Calculated properties

At the DFT-r2SCAN level, Ba2PbThO6 (R-3) shows a DOS effective mass of electrons m_de of 1.21 m₀, a smallest principal value of the conduction-band effective mass tensor of 0.59 m₀, a largest principal value of the conduction-band effective mass tensor of 0.61 m₀, an energy separation to the next conduction band at the CBM of 2.85 eV, a DOS effective mass m_d* for holes of 5.91 m₀ and a hole effective mass in the lightest direction of 0.93 m₀.
At the r2SCAN+rVV10 level, Mg3SbN (Pm-3m, No. 221) shows a DOS effective mass of electrons m_de of 0.50 m₀, a smallest principal value of the conduction-band effective mass tensor of 0.24 m₀, a largest principal value of the conduction-band effective mass tensor of 0.24 m₀, an energy separation to the next conduction band at the CBM of 1.65 eV, a DOS effective mass m_d* for holes of 0.99 m₀ and a hole effective mass in the lightest direction of 0.37 m₀.
According to DFT-r2SCAN, Pb2GaNbO6 (Cm, No. 8) has a DOS effective mass of electrons m_de of 4.53 m₀, a smallest principal value of the conduction-band effective mass tensor of 0.86 m₀, a largest principal value of the conduction-band effective mass tensor of 21.19 m₀, an energy separation to the next conduction band at the CBM of 0.41 eV, a DOS effective mass m_d* for holes of 1.16 m₀ and a hole effective mass in the lightest direction of 0.49 m₀.
At the r2SCAN+rVV10 level, CdZnP2S6 (R3, No. 146) shows a DOS effective mass of electrons m_de of 0.40 m₀, a smallest principal value of the conduction-band effective mass tensor of 0.24 m₀, a largest principal value of the conduction-band effective mass tensor of 1.14 m₀, an energy separation to the next conduction band at the CBM of 1.18 eV, a DOS effective mass m_d* for holes of 4.49 m₀ and a hole effective mass in the lightest direction of 0.73 m₀.
At the DFT-r2SCAN level, BaBe2N2 (I4/mcm, No. 140) shows a DOS effective mass of electrons m_de of 0.78 m₀, a smallest principal value of the conduction-band effective mass tensor of 0.37 m₀, a largest principal value of the conduction-band effective mass tensor of 0.56 m₀, an energy separation to the next conduction band at the CBM of 1.77 eV, a DOS effective mass m_d* for holes of 8.45 m₀ and a hole effective mass in the lightest direction of 1.51 m₀.
At the DFT-r2SCAN level, gamma-indium sulphide shows a DOS effective mass of electrons m_de of 0.70 m₀, a smallest principal value of the conduction-band effective mass tensor of 0.28 m₀, a largest principal value of the conduction-band effective mass tensor of 0.41 m₀, an energy separation to the next conduction band at the CBM of 3.17 eV, a DOS effective mass m_d* for holes of 6.02 m₀ and a hole effective mass in the lightest direction of 0.41 m₀.
At the r2SCAN+rVV10 level, PbGaI5 (P4/n, No. 85) shows a DOS effective mass of electrons m_de of 2.81 m₀, a smallest principal value of the conduction-band effective mass tensor of 0.29 m₀, a largest principal value of the conduction-band effective mass tensor of 2.90 m₀, an energy separation to the next conduction band at the CBM of 0.02 eV, a DOS effective mass m_d* for holes of 2.16 m₀ and a hole effective mass in the lightest direction of 0.16 m₀.
According to r2SCAN+D4, cuprous iodide (P-3m1, No. 164) has a DOS effective mass of electrons m_de of 0.26 m₀, a minimum energy separation to the next conduction band for states near the CBM of 1.25 eV, a smallest principal value of the conduction-band effective mass tensor of 0.19 m₀, a largest principal value of the conduction-band effective mass tensor of 0.31 m₀, an energy separation to the next conduction band at the CBM of 1.34 eV and a DOS effective mass m_d* for holes of 3.94 m₀. Experimentally, CuI (F-43m) has an electron mass of 0.3 m_e (quoted handbook value).